Q: What does PBEsol give for RhCo3Ni2Ga6 (space group I4/mmm) (+3% biaxial strain in the (110) plane)?
A: The net spin moment is 0.1 Bohr magnetons per atom.

Q: What does PET-OMat-S (machine-learned potential) give for manganese tetraboride (space group Immm) (+0.5% biaxial strain in the (001) plane)?
A: The V/N is 7 Å3/atom.
In experiments on unstrained MnB4 (C2/m), the volume is 7.33 Å³/atom (diffraction).

Task: estimate the vdW-DF3-opt1 result for ScIrSi<sub>3</sub> (space group I4mm).
Answer: electronic density of states near the Fermi level (within about 0.2 eV) 0.328 states/eV per atom

Task: estimate the AM05 result for strontium chloride (space group P6<sub>3</sub>/mmc).
Answer: E<sub>f</sub> -2.6 eV per atom
In the lab, SrCl2 (Fm-3m) shows a formation enthalpy of -828 kJ/mol, or -2.86 eV/atom (standard enthalpy, from Born-Haber cycle data).

Task: estimate the r²SCAN result for In4GaSb2As3 (space group Cm).
Answer: a 22.76 Å, b 4.387 Å, lattice constant c 6.207 Å, crystallographic density D<sub>x</sub> 5.551 g/cm3, avg. NN distance r<sub>NN</sub> 2.613 Å and lattice parameter β (conventional cell) 105.7 deg

Q: What does EAM (force field) give for Co2Pd2Ni3 (space group Cm) (+3% shear strain between [010] and [100])?
A: The energy difference ΔE with respect to the unstrained lattice is 2.945 meV/atom and the τ is 2.565 GPa.

Task: estimate the rVV10 result for ordered Zr<sub>0.5</sub>Hf<sub>0.5</sub>SeTe (space group P2/m).
Answer: compression modulus 30 GPa

Task: estimate the N12 result for SrZnBiF (space group P4/nmm) (+0.5% biaxial strain in the (001) plane).
Answer: V/N 23 Å3/atom

Task: estimate the r²SCAN result for FeCu<sub>3</sub>Ni<sub>3</sub> (space group I4mm).
Answer: lowest zone-center optical phonon frequency (negative if imaginary) 86.29 cm^-1

Q: What does MACE-MPA-0 (machine-learned potential) give for post-perovskite ferric oxide (-0.8% biaxial strain in the (001) plane)?
A: The energy difference ΔE with respect to the unstrained lattice is 1.347 meV/atom and the mean biaxial stress (tension positive) is -2.694 GPa.

Q: What does r2SCAN+D4 give for Sb2S3 (space group P21/m)?
A: The optical absorption threshold at 10 per micron is 1.604 eV, the R(589 nm) is 47.08 %, the refractive index n (λ = 589 nm) is 4.547, the k (589 nm) is 1.897, the refractive index n (λ = 193 nm) is 1.285 and the k (193 nm) is 1.944.
As measured, Sb2S3 (amorphous) has a refractive index of 2.943 (at 800 nm, ellipsometry).

Task: estimate the r²SCAN result for InGaSc5Sb7 (space group R3m).
Answer: E<sub>f</sub> -0.5 eV per atom

Q: What does r²SCAN give for Rb3TcO4 (space group I-42m) (-2% uniaxial strain along [100])?
A: The average electron effective mass is 1.63 m_e.

Task: estimate the r²SCAN result for MgHfN<sub>2</sub> (space group P3m1) (-0.5% biaxial strain in the (11-20) plane).
Answer: energy difference ΔE with respect to the unstrained lattice 0.750 meV/atom and mean biaxial stress (tension positive) -1.952 GPa

Q: What does PET-OMat-S (machine-learned potential) give for VRuCo<sub>2</sub> (space group P4/mmm)?
A: The lowest zone-center optical phonon frequency (negative if imaginary) is 166.2 cm^-1.

Q: What does HSEsol give for K3AlF6 (space group Fm-3m) (+1% biaxial strain in the (001) plane)?
A: The calculated E<sub>g</sub>^dir is 8.346 eV.